Calculated properties

compound	space group	case	method	remark	result	experiment
Cs2O8IBr	I-4m2	-	DFT-LDA	-	cell volume per atom 20 Å³ per atom	-
Nb₄GaC₂P	P-6m2	-	HISS	-	calculated energy band gap 0.0 eV	-
AgHg₂InSeS₃	Cm	-	r2SCAN meta-GGA	-	formation energy from the elements -0.4 eV atom⁻¹	-
InAl2Ga2As5	Imm2	-	r2SCAN meta-GGA	-	formation energy from the elements -0.5 eV atom⁻¹	-
LaReSi₂	Cmcm	-	HSE06 hybrid DFT	-	wavenumber of the lowest-lying optical phonon at the Brillouin zone centre (negative if imaginary) 58.27 cm⁻¹	-
RbZn₅	P6/mmm	-	DFT (PBEsol)	-	cell volume per atom 20 Å³ per atom	-
ZrWS2Te2	P3m1	-	r2SCAN+rVV10	without LO-TO splitting	highest Γ-point phonon frequency 369 cm⁻¹	-
HfSSe	P3m1	(0001) plane strained biaxially by -3%	evGW@r2SCAN	-	calculated direct band gap 2.604 eV	-
ReRh₂	Cmcm	(010) plane strained biaxially by +2%	DFT (PBEsol)	-	wavenumber of the lowest-lying optical phonon at the Brillouin zone centre (negative if imaginary) 104.2 cm⁻¹	-
Pb₃SiGe₈	P1	-	DFT (PBEsol)	-	formation energy from the elements 0.2 eV atom⁻¹	-
Pb₇S₂Se₃Te₂	R3m	-	DFT (PBEsol)	-	mh* (harmonic average over directions) 0.764 m0	-
Nb₅W₃	R32	-	revTPSS	-	density of states within about 0.4 eV of the Fermi energy 1.056 states/eV per atom; enthalpy of mixing ΔH_mix with respect to pure Pm-3n tungsten and Pm-3n niobium 81.93 meV per atom	-
WRh3	P63/mmc	-	PET-OMAD-S (machine-learned potential)	-	formation energy from the elements -0.3 eV atom⁻¹	-
K₂AgSb	Cmcm	-1.5% strain applied along the [100] axis	vdW-DF3-opt1	-	cell volume per atom 32 Å³ per atom	unstrained K2AgSb (C2221): volume = 33.97 Å³/atom (diffraction)
MgTe	R3m	-	r2SCAN meta-GGA	-	wavenumber of the lowest-lying optical phonon at the Brillouin zone centre (negative if imaginary) 32.45 cm⁻¹; orientationally averaged electronic relative permittivity εr,∞ 4.955; isotropically averaged refractive index n(λ → ∞) 2.226; optical anisotropy Δn (ne − no) 0.011	-
WAlO₄	Cmmm	(001) plane strained biaxially by +2%	r2SCAN meta-GGA	-	cell volume per atom 10 Å³ per atom	unstrained WAlO4 (C2/m): volume = 9.78 Å³/atom (diffraction)